* WMnP (Pnma): DFT-r2SCAN V/N 12.6 A^3/atom
* Pt5HgSi (P4/mmm): DFT-r2SCAN V/N 16.1 A^3/atom
* LuTaN2 (R3m): DFT-r2SCAN V/N 11.7 A^3/atom
* ZrTiO4 (P21212): DFT-r2SCAN V/N 11.4 A^3/atom
* Hf2ZrZnN (Cmcm): r²SCAN+rVV10 V/N 16.4 A^3/atom
* LiTiIn2 (P4/mmm): DFT-r2SCAN V/N 18.6 A^3/atom
* Sc5MgCoRu (Cm): DFT-r2SCAN V/N 20.1 A^3/atom
* Na3PO4 (sodium orthophosphate) (Pmn21): r²SCAN+rVV10 V/N 13.4 A^3/atom
* LuNiCu4 (F-43m): DFT-r2SCAN V/N 13.4 A^3/atom
* Li2ZnAl2 (R-3m): DFT-r2SCAN V/N 15.0 A^3/atom
* LaRh3B2 (P6/mmm): r²SCAN+rVV10 V/N 13.5 A^3/atom; vs measured: volume = 13.63 Å³/atom (diffraction)
* columbite-type magnesium metavanadate (Pbcn): r²SCAN+rVV10 V/N 10.0 A^3/atom; vs measured: MgV2O6 (C2/m): volume = 11.28 Å³/atom (diffraction)
* antiperovskite rubidium auride oxide (Pm-3m): DFT-r2SCAN V/N 33.4 A^3/atom; vs measured: volume = 33.29 Å³/atom (diffraction)
* Sc2ReC2 (C2/m): r²SCAN+rVV10 V/N 13.8 A^3/atom
* Li2LaCu (Cmcm): DFT-r2SCAN V/N 22.0 A^3/atom
* Ca3MgHg4 (Im-3m): DFT-r2SCAN V/N 25.2 A^3/atom
* Si (elemental silicon) (Ia-3): DFT-r2SCAN V/N 18.3 A^3/atom; vs measured: volume = 18.26 Å³/atom (diffraction)
* MgPb2H (P-3m1): DFT-r2SCAN V/N 21.4 A^3/atom
* YbRu2Si2 (I4/mmm): DFT-PBEsol V/N 16.2 A^3/atom
* La3SnSb (Cmmm): r²SCAN+rVV10 V/N 33.2 A^3/atom
* MnAs2 (Pnnm): DFT-r2SCAN V/N 18.5 A^3/atom
* RbB2F7 (C2): PBE0 V/N 18.5 A^3/atom
* Si2O3F2 (P213): r²SCAN+rVV10 V/N 12.3 A^3/atom
* LiMnAs (P4/nmm): DFT-r2SCAN V/N 18.2 A^3/atom; vs measured: volume = 18.72 Å³/atom (diffraction)